PBEsol run on CuAgZr2 in P4mm, tetragonal, constrained to the Ti2AgCu lattice finished: electronic density of states near the Fermi level (within about 0.2 eV) = 0.519 states/eV per atom, average Fermi velocity = 5.269 10⁵ m/s, direction-averaged Drude plasma frequency = 5.467 eV, basal-plane Drude plasma energy ħω_p = 5.538 eV, free-carrier plasma energy in the c direction = 5.323 eV, orientationally averaged ρλ figure of merit = 9.867 10⁻¹⁶ Ω m²
r²SCAN run on TiHf2Hg in P4/mmm, tetragonal, constrained to the MgHf2Ti lattice (remark: doubtful) finished: electronic density of states near the Fermi level (within about 0.2 eV) = 0.809 states/eV per atom
r²SCAN run on Ru4ZrTi3 in Pmmm, orthorhombic finished: electronic density of states near the Fermi level (within about 0.2 eV) = 0.254 states/eV per atom
SOGGA run on InPd in Pm-3m, cubic, uniaxially strained by +2.25% along [111] finished: electronic density of states near the Fermi level (within about 0.2 eV) = 0.340 states/eV per atom, average Fermi velocity = 10.21 10⁵ m/s, strain energy per atom = 3.941 meV atom⁻¹, longitudinal stress in uniaxial tension (+) or compression (−) = 3.519 GPa
optB88-vdW run on Sn2Si2Ge in R3m, rhombohedral, -2.4% axial strain along [0001] at fixed cross-section finished: electronic density of states near the Fermi level (within about 0.2 eV) = 0.037 states/eV per atom, strain energy per atom = 5.965 meV atom⁻¹, longitudinal stress in uniaxial tension (+) or compression (−) = -2.962 GPa
rVV10 run on Cu4PtIr3 in P4/mmm, tetragonal finished: electronic density of states near the Fermi level (within about 0.2 eV) = 1.384 states/eV per atom
r2SCAN+SOC run on Fe2CrCSn in P4/mmm, tetragonal finished: electronic density of states near the Fermi level (within about 0.2 eV) = 0.667 states/eV per atom, largest atomic spin magnetic moment = 2.544 Bohr magnetons, largest orbital moment magnitude on any atom = 0.043 Bohr magnetons
r2SCAN+rVV10 run on TaF2Cl2 in P2/c, monoclinic, under 4.5 GPa finished: electronic density of states near the Fermi level (within about 0.2 eV) = 0.349 states/eV per atom
LDA (VWN) run on Al4Cu3W in Cmmm, orthorhombic finished: electronic density of states near the Fermi level (within about 0.2 eV) = 0.327 states/eV per atom
HISS run on Ti3MoGe2 in P-3m1 finished: electronic density of states near the Fermi level (within about 0.2 eV) = 0.497 states/eV per atom
PBEsol run on Al6CuGe2 in P-62m, hexagonal finished: electronic density of states near the Fermi level (within about 0.2 eV) = 0.383 states/eV per atom, elastic constant C11 = 92.62 GPa, elastic constant C12 = 108.0 GPa, elastic constant C13 = 54.01 GPa, elastic constant C33 = 122.8 GPa, elastic constant C44 = 26.43 GPa
HSE06 run on L12 GaFe3 in Pm-3m, cubic, ε_biax = -1% in the (001) plane finished: electronic density of states near the Fermi level (within about 0.2 eV) = 0.368 states/eV per atom, spin polarization ratio near the Fermi energy = -32.02 %, largest atomic spin magnetic moment = 3.056 Bohr magnetons, strain energy per atom = -14.50 meV atom⁻¹, average in-plane stress (tensile positive) = 3.203 GPa; vs experiment: unstrained GaFe3 (Fm-3m): ordered moment = 1.7 μB (for Fe)
r²SCAN run on InTiSi in Cmcm, orthorhombic finished: electronic density of states near the Fermi level (within about 0.2 eV) = 0.442 states/eV per atom, direction-averaged Drude plasma frequency = 4.301 eV, orientationally averaged ρλ figure of merit = 16.03 10⁻¹⁶ Ω m²
HISS run on CuMo4 in I4/m, tetragonal finished: electronic density of states near the Fermi level (within about 0.2 eV) = 0.592 states/eV per atom
LDA (VWN) run on TaW2Ru2 in I4/mmm finished: electronic density of states near the Fermi level (within about 0.2 eV) = 1.114 states/eV per atom
PBEsol run on Ga3AuCa2 in Cm, monoclinic, uniaxially strained by -2.4% along [001] finished: electronic density of states near the Fermi level (within about 0.2 eV) = 0.366 states/eV per atom, strain energy per atom = 3.087 meV atom⁻¹, longitudinal stress in uniaxial tension (+) or compression (−) = -2.189 GPa
LDA run on Sc2GeSe in R-3m, rhombohedral, applied [0001]–[1-100] shear of +3.38% finished: electronic density of states near the Fermi level (within about 0.2 eV) = 0.251 states/eV per atom, average Fermi velocity = 5.047 10⁵ m/s, strain energy per atom = 5.375 meV atom⁻¹, shear stress τ = 2.645 GPa
revTPSS run on AlPdMg5 in P4/mmm, tetragonal, constrained to the Mg5PdIn lattice finished: electronic density of states near the Fermi level (within about 0.2 eV) = 0.342 states/eV per atom
LDA run on VPt in P4/mmm (remark: doubtful: the average over energy may be far from the value at the Fermi level itself, and can even change the other way) finished: electronic density of states near the Fermi level (within about 0.2 eV) = 0.674 states/eV per atom
WC run on Rh2Ru4MoTa in P4/mmm, tetragonal finished: electronic density of states near the Fermi level (within about 0.2 eV) = 0.881 states/eV per atom
PBEsol+SOC run on Ga2Fe6C in P4/mmm, tetragonal finished: electronic density of states near the Fermi level (within about 0.2 eV) = 0.757 states/eV per atom, largest atomic spin magnetic moment = 2.291 Bohr magnetons, largest orbital moment magnitude on any atom = 0.065 Bohr magnetons
BLYP run on Ir3PtGe2Si2 in Amm2, orthorhombic finished: electronic density of states near the Fermi level (within about 0.2 eV) = 0.514 states/eV per atom
PBEsol run on AuNiTi2 in P4mm, tetragonal, ε_biax = -1.2% in the (100) plane finished: electronic density of states near the Fermi level (within about 0.2 eV) = 0.779 states/eV per atom, average Fermi velocity = 2.853 10⁵ m/s, strain energy per atom = 2.492 meV atom⁻¹, average in-plane stress (tensile positive) = -2.131 GPa
LDA+SOC run on MgY2Cu in P4/mmm, on the lattice of MgY2Ag finished: electronic density of states near the Fermi level (within about 0.2 eV) = 1.185 states/eV per atom, average Fermi velocity = 2.418 10⁵ m/s
HSE06 run on Ni2LaCaSi4 in Amm2, orthorhombic, under 6 GPa finished: electronic density of states near the Fermi level (within about 0.2 eV) = 0.307 states/eV per atom
LDA run on NiSiP in F-43m, cubic finished: electronic density of states near the Fermi level (within about 0.2 eV) = 0.572 states/eV per atom, average Fermi velocity = 5.360 10⁵ m/s
HSE06 run on Sr2MgZn in P4/mmm, +1.12% shear strain between [100] and [001] finished: electronic density of states near the Fermi level (within about 0.2 eV) = 0.680 states/eV per atom, average Fermi velocity = 4.298 10⁵ m/s, strain energy per atom = 0.288 meV atom⁻¹, shear stress τ = 0.244 GPa
HISS run on Zn2Ni3Y in Cmmm, orthorhombic finished: electronic density of states near the Fermi level (within about 0.2 eV) = 0.466 states/eV per atom
LDA run on PbGe in P3m1, trigonal finished: electronic density of states near the Fermi level (within about 0.2 eV) = 0.422 states/eV per atom
LDA run on GaNi2Mo in P4/mmm, tetragonal, constrained to the MoNi2Al lattice finished: electronic density of states near the Fermi level (within about 0.2 eV) = 0.829 states/eV per atom
PBEsol run on GaAlIn2N3Sb in Cm, monoclinic (remark: doubtful) finished: electronic density of states near the Fermi level (within about 0.2 eV) = 0.244 states/eV per atom
HSE06 run on OsNb2 in P-3m1, trigonal finished: electronic density of states near the Fermi level (within about 0.2 eV) = 0.291 states/eV per atom, Hill shear modulus = 126.1 GPa, aggregate Young's modulus Y (VRH) = 326.6 GPa, elastic constant C11 = 420.6 GPa, elastic constant C12 = 168.7 GPa, elastic constant C13 = 199.7 GPa